tetragonal MgGeN2 (space group I-42d) by G0W0 with spin-orbit coupling => theoretical band gap 4.4 eV; vs expt.: MgGeN2 (Pna21): band gap 4.28 eV (film, optical transmittance)
trigonal CsNaSn2Sb2 (space group P3m1) by r2SCAN+rVV10 => density 4.93 g/cm³, energy above competing phases 9 meV/atom, cohesive energy 2.78 eV/atom
Mn3Ge (space group Cmcm) by r2SCAN => bulk modulus 74 GPa; vs expt.: Mn3Ge (hexagonal kagome, antiferromagnetic, P63/mmc): bulk modulus 65.9 GPa (single crystal, 300 K, resonant ultrasound spectroscopy)
cubic SiPF7 (111) surface (space group P213) by r2SCAN => surface energy 0.0 J/m2
monoclinic ScAlBr4Cl2 (space group C2) by r2SCAN+rVV10 => shear modulus 10 GPa, Young's modulus 24 GPa
tetragonal NaCa3Mn4Sn4 (space group P4mm) by r2SCAN => largest atomic moment 4.13 μB, magnetisation 0.00 T, size of the spin polarisation at Fermi level 0.00 %, lead of parallel spins over the best other order -136 meV per magnetic atom
tetragonal CuAg2Zn3 (space group P4/mmm) by r2SCAN, from the Fermi surface => mean plasma frequency 8.67 eV
R-MnO2 by r2SCAN+U => formation energy -1.8 eV/atom; vs expt.: formation enthalpy -520.1 kJ/mol (orthorhombic, 298 K)
cubic InTe3 (211) surface (space group Im-3m) by r2SCAN+rVV10 => surface energy 0.3 J/m2
rhombohedral CaN2 (space group R-3m) by vdW-DF3-opt2 => formation energy -0.6 eV/atom
tetragonal Ta4WSi3 (space group I4/mcm) by r2SCAN => rise of the highest Raman-active line for 1% of linear compression 22.5 cm⁻¹
tetragonal Zr2Ga (space group I4/mcm), spin-orbit: if heavy by r2SCAN => phonon-limited resistivity at 300 K along the best direction in r2SCAN, with any correction for spin-orbit coupling 26.47 μΩ cm, ratio of the highest to the lowest resistivity by direction in r2SCAN, with any correction for spin-orbit coupling 1.90, phonon-limited resistivity at 77 K by Ziman's formula 6.42 μΩ cm, rise of the phonon-limited resistivity with temperature at 300 K in r2SCAN, with any correction for spin-orbit coupling 0.357 % per K, Drude lifetime of the electrons at 300 K in r2SCAN, with any correction for spin-orbit coupling 7.5 fs, plasma energy in r2SCAN, with any correction for spin-orbit coupling 4.10 eV
RaCa2Sn3Te3O18 (space group P312) by HSE06 => theoretical band gap 4.5 eV
anti-CdI2-type Ti2O by optB86b-vdW => volume 12 Å³/atom
monoclinic CuAu2NbTeSe3 (space group Cm), temperature: 600, bands: hse06, carriers: electrons, doping: 19 by r2SCAN's bands fitted to HSE06's (with spin-orbit coupling) => band gap of the bands used, in HSE06 with spin-orbit coupling 1.54 eV
BeGeN2 (space group I-42d), carriers: holes by PBEsol, with HSE06's band energies => acoustic phonons' share of the holes' resistance, to the nearest 5% 25 %, holes' density-of-states mass on HSE06's bands 1.73 mₑ